## ZrS in P4/nmm, -0.75% biaxial strain in the (001) plane
DFT (LDA) results
relative change in the (001) interplanar spacing: 0.463 %

## AlPN2 in P-6m2, #187
PBE+D3(BJ) results
ρ: 2.928 g/cm³
average nearest-neighbour interatomic distance: 1.814 angstrom
unit-cell parameter a: 3.141 angstrom
c-axis lattice parameter: 5.706 angstrom
⟨dNN⟩ (P site, 3-fold coordination): 1.814 angstrom

## LuNi2B2Si in I4/mmm, #139
DFT-PBEsol results
theoretical electronic band gap: 0.0 eV

## Ba2TiTaO6 in P4/mmm, #123
MACE-MPA-0 (machine-learned potential) results
elastic stiffness coefficient c44: 88.33 GPa

## RuCo5 in C2/m, #12
PET-OMat-S (machine-learned potential) results
cell volume per atom: 11 Å3/atom

## zirconium chloride in P2/c, #13, at a pressure of 1.5 GPa
GLLB-SC results
theoretical direct band gap: 5.713 eV

## NbZrO4 in P-4m2, #115
DFT-PBE results
cell volume per atom: 11 Å3/atom

## tantalum(III) nitride in P63/mmc, #194
DFT-PBEsol results
density of electronic states g(E) within roughly 0.2 eV on either side of the Fermi level: 0.169 states/eV per atom
average Fermi velocity: 4.058 10⁵ m/s

## PbSrHf2O6 in I-42m
DFT-PBE results
cell volume per atom: 14 Å3/atom

## HfO2 in Pca21
DFT-PBEsol results
cell volume per atom: 11 Å3/atom
experimental value: HfO2 (P21/c): volume 11.53 Å³/atom (diffraction)

## copper in Fm-3m, #225
DFT-r2SCAN results
bulk modulus B0: 162 GPa
experimental value: bulk modulus 138 GPa (293 K)

## ordered Ge0.5Si0.5C in P-6m2, #187, at a pressure of 2 GPa
rev-vdW-DF2 results
unit-cell parameter a: 3.161 angstrom
c-axis lattice parameter: 6.551 angstrom
ρ: 3.653 g/cm³
average nearest-neighbour interatomic distance: 1.825 angstrom
shortest Ge–neighbor distance in the first coordination shell: 1.825 angstrom
longest Ge bond length in the first coordination shell: 1.825 angstrom

## NiAs-type baria, [1-100] axis strained uniaxially by -2.4%
HSE06@PBE results
theoretical direct band gap: 3.948 eV
experimental value: unstrained BaO (NaCl type, Fm-3m): smallest direct gap 3.98 eV (single crystal, 2 K, direct gap at X point)

## InGaAlSb3 in P1, #1, atomic ordering with Imm2 symmetry
PET-OMAD-S (machine-learned potential) results
E − E(Cm ordering): 0.035 meV/atom

## CoAu6Si in P4/mmm
SevenNet-0 (machine-learned potential) results
remark: doubtful: it relaxed to a cell whose proportions differ from the given one's by over 8%
formation enthalpy: 0.2 eV atom⁻¹

## Ga6AlP2As5 in Cm, #8, [100] axis strained uniaxially by -0.5%
DFT-PBE results
cell volume per atom: 23 Å3/atom

## Zn2STe in R3m
MACE-MPA-0 (machine-learned potential) results
Hill shear modulus: 21.08 GPa
VRH Young's modulus: 55.26 GPa
elastic stiffness coefficient c11: 82.02 GPa
elastic stiffness coefficient c12: 33.09 GPa
elastic stiffness coefficient c13: 26.77 GPa
elastic stiffness coefficient c33: 101.9 GPa

## rock-salt rubidium chloride in Fm-3m, #225
LAK results
cell volume per atom: 35 Å3/atom
experimental value: volume 35.63 Å³/atom (diffraction)

## calcium selenate in P6222, #180
MACE-MPA-0 (machine-learned potential) results
elastic stiffness coefficient c44: 25.95 GPa
ν_VRH: 0.290
speed of sound (longitudinal, polycrystalline): 5.706 km/s
isotropic aggregate VS: 3.104 km/s
θD from elastic constants: 399.4 K

## trisodium antimonate in P-43n, #218
DFT-PBEsol results
cell volume per atom: 15 Å3/atom
experimental value: Na3SbO4 (P2/c): volume 12.21 Å³/atom (diffraction)

## Ti2WGe6 in C222
DFT-PBEsol results
formation enthalpy: -0.4 eV atom⁻¹

## PbGe2SiO8 in Cmm2, #35
PET-OMAD-S (machine-learned potential) results
bulk modulus B0: 210 GPa

## CaMn2Se3 in P-3m1, #164
DFT-PBEsol results
remark: not the ground state
formation enthalpy: -0.8 eV atom⁻¹

## Ga7N2As5 in R3m, #160
SevenNet-l3i5 (machine-learned potential) results
minimum optical phonon frequency ω_min at the Γ point (imaginary modes negative): 28.47 1/cm

## anti-NiAs-type niobium(III) nitride, ε_biax = -3% in the (11-20) plane
DFT-PBEsol results
cell volume per atom: 10 Å3/atom
experimental value: unstrained NbN (P63/mmc): volume 10.55 Å³/atom (diffraction)

## bcc elemental tantalum
PET-OMat-S (machine-learned potential) results
Hill shear modulus: 34.41 GPa
VRH Young's modulus: 97.26 GPa
elastic stiffness coefficient c11: 226.2 GPa
elastic stiffness coefficient c12: 167.9 GPa
elastic stiffness coefficient c44: 38.41 GPa
ν_VRH: 0.413
experimental value: shear modulus 68.9 GPa (293 K, isotropic aggregate), Young's modulus 186 GPa (bulk), C11 261 GPa (bcc, single crystal, 300 K, adiabatic), C12 160.8 GPa (single crystal, 300 K), C44 82 GPa (single crystal, 300 K), Poisson's ratio 0.342 (fiber)

## Bi2Pb2O7 in Fd-3m, #227
MACE-MPA-0 (machine-learned potential) results
Hill shear modulus: 45.59 GPa
VRH Young's modulus: 118.8 GPa
elastic stiffness coefficient c11: 158.6 GPa
elastic stiffness coefficient c12: 71.74 GPa
elastic stiffness coefficient c44: 47.08 GPa
ν_VRH: 0.303

## Al3AsSb2 in I-4m2, #119
DFT-PBEsol results
minimum optical phonon frequency ω_min at the Γ point (imaginary modes negative): 58.90 1/cm

## ordered Ti2In0.5Al0.5N in P-6m2, #187, ε_biax = +2.4% in the (11-20) plane
DFT-PBEsol results
unit-cell parameter a: 3.055 angstrom
c-axis lattice parameter: 14.05 angstrom
ρ: 5.379 g/cm³
average nearest-neighbour interatomic distance: 2.287 angstrom
shortest Al–neighbor distance in the first coordination shell: 2.880 angstrom
longest Al bond length in the first coordination shell: 3.055 angstrom

## Zn3SiO5 in P4/nmm, #129
PBEsol+D3(BJ) results
remark: doubtful
hole conductivity effective mass (directional harmonic mean): 1.438 m_e

## In3AlO6 in R3
revPBE results
remark: doubtful
hole conductivity effective mass (directional harmonic mean): 1.722 m_e

## CaMgOS in Cm, #8
DFT-PBEsol results
hole conductivity effective mass (directional harmonic mean): 1.058 m_e